Computed values

formula & space group & case & theory & remark & result & expt. \\
\hline
Zn2Cd3STe4 & Cm & at 3 GPa & DFT (PBEsol) & - & theoretical energy band gap 0.86 eV & - \\
Cd2Ca3AsP3 & Cm & - & PET-OMAD-S (machine-learned potential) & - & formation energy -0.80 eV per atom & - \\
PtPd2Ti3Ge2Si & Amm2 & +1% uniaxial strain along [001] & r2SCAN meta-GGA & - & a 3.691 Å; cell parameter along the b axis 11.34 Å; c lattice constant 6.589 Å; density ρ 8.730 g/cm^3; mean nearest-neighbour distance 2.553 Å; minimum first-shell coordination distance d_min of Pd 2.484 Å & - \\
C4H6N2Te2Ge & Pmmn & at 3 GPa & r2SCAN+D3(BJ) & without LO-TO splitting & top zone-centre optical mode 3171 cm^-1 & - \\
Ga3Co6Fe & P2_1/m & +1.5% uniaxial strain along [100] & DFT (PBEsol) & - & theoretical energy band gap 0.00 eV & - \\
SnGa2Rh2 & P-3m1 & - & r2SCAN meta-GGA & - & density of states within about 0.2 eV of the Fermi energy 0.470 states/eV per atom; arithmetic mean of the Voigt and Reuss shear moduli 43.97 GPa; Young's modulus E in the Hill approximation 119.6 GPa; single-crystal elastic constant C11 208.9 GPa; single-crystal elastic constant C12 92.09 GPa; single-crystal elastic constant C13 107.4 GPa & - \\
Ag2SrSe2 & C2/c & on the lattice of SrAg2Te2 & r2SCAN meta-GGA & doubtful & hole effective mass (harmonic mean over directions) 0.595 m_0 & - \\
Mg2Cu3Si & R-3m & - & DFT (PBEsol) & - & average volume per atom 14.0 Å³/atom & - \\
C8H26Ga2N4 & P-1 & - & HSE06+D3 & - & theoretical smallest valence-to-conduction band gap at the same k-point 4.978 eV & - \\
C10H14O4Pt & P-1 & - & rVV10 & doubtful & electron effective mass m* 2.79 m_0 & - \\
MoNb2Ge2 & P4/mbm & - & HSE06 hybrid DFT & without LO-TO splitting & top zone-centre optical mode 306 cm^-1 & - \\
WCrB8 & Pmn2_1 & at 8 GPa & PBEsol+DMFT & - & highest long-lived on-site d-electron moment in the paramagnetic (PM) phase 0.109 μ_B; largest equal-time local magnetic moment of any d shell 1.782 μ_B; mass enhancement factor 1.065 & - \\
Ga3Ag4 & I4mm & - & BEEF-vdW & - & formation energy 0.03 eV per atom & - \\
Cs3FeO4 & I4/mmm & - & HSE06 hybrid DFT & - & max. atomic spin moment ms 3.182 μ_B & - \\
Sn3Ag2GeTe6 & C2/m & - & r2SCAN meta-GGA & - & formation energy -0.17 eV per atom & - \\
IrReMoGe & F-43m & - & DFT-LDA & - & formation energy 0.25 eV per atom & - \\
SnKAs & P6_3mc & - & PET-MAD-S 1.6 (machine-learned potential) & - & average volume per atom 31.4 Å³/atom & volume 31.21 Å³/atom (diffraction) \\
ScAuO2 & R-3m & - & GW (G0W0@PBE) & - & theoretical smallest valence-to-conduction band gap at the same k-point 3.061 eV & - \\
Re7Nb6 & R-3m & - & HSE06 hybrid DFT & - & theoretical energy band gap 0.00 eV & - \\
CO2 & Cmce & at 1 GPa & SOGGA11 & - & theoretical smallest valence-to-conduction band gap at the same k-point 7.863 eV & - \\
Sn2CuPt2MnTi2 & P-4m2 & - & r2SCAN meta-GGA & doubtful & single-crystal elastic constant C13 135.0 GPa; single-crystal elastic constant C33 168.1 GPa; single-crystal elastic constant C44 51.01 GPa; max. atomic spin moment ms 3.654 μ_B; Poisson's ratio from the Hill-averaged bulk and shear moduli 0.382; longitudinal wave velocity of the polycrystalline aggregate 4.236 km/s & - \\
Zn2MgCa3N2P2 & Pm & - & r2SCAN meta-GGA & - & strong-absorption edge at α = 10 × 10⁴ cm⁻¹ 2.527 eV; reflectance at 589 nm 29.30 %; refractive index at 589 nm 3.357; extinction coefficient at 589 nm 0.087; refractive index at 193 nm 1.666; extinction coefficient at 193 nm 1.770 & - \\
Zr6CN4O & C2 & -1.5% biaxial strain in the (001) plane & PET-OMat-S (machine-learned potential) & - & energy difference ΔE with respect to the unstrained lattice 6.719 meV per atom; average in-plane stress (tensile positive) -5.949 GPa & - \\
CsPo & Pbam & +2% biaxial strain in the (001) plane & DFT (PBEsol) & - & theoretical energy band gap 0.64 eV & - \\
Rb2SBr4 & I4/mmm & +1.5% shear strain between [100] and [001] & GW (G0W0@r2SCAN) & - & theoretical energy band gap 4.36 eV & - \\
Sb4Ta2O11 & P-1 & -1.5% biaxial strain in the (001) plane & r2SCAN meta-GGA & - & average volume per atom 14.4 Å³/atom & - \\
AgYBaSe3 & Cmcm & -1% biaxial strain in the (001) plane & MACE-MPA-0 (machine-learned potential) & - & average volume per atom 27.2 Å³/atom & unstrained AgYBaSe3 (Cmcm): volume 26.36 Å³/atom (diffraction) \\
C10H7F2N3O & P-1 & at 0.5 GPa & HSE06+D3 & doubtful & hole effective mass (harmonic mean over directions) 2.267 m_0 & - \\
ErSeBr & Pmmn & - & PBEsol+D3 & not the ground state & max. atomic spin moment ms 2.874 μ_B & - \\
In3Mn2 & P4/m & on the lattice of Ti2In3 & r2SCAN meta-GGA & - & mean nearest-neighbour distance 2.959 Å; mean distance between the manganese site and the 12 closest atoms 3.027 Å & - \\
C10H8Br2Fe & P2_1 & at 2 GPa & PET-OMat-S+D3(BJ) (machine-learned potential) & without LO-TO splitting & top zone-centre optical mode 3214 cm^-1 & C10H8Br2Fe (P21) at ambient pressure: highest zone-centre phonon 3110 cm⁻¹ (powder, 295 K, FTIR in KBr pellet) \\
B2NSb & P3m1 & - & r2SCAN+rVV10 & - & formation energy 0.76 eV per atom & - \\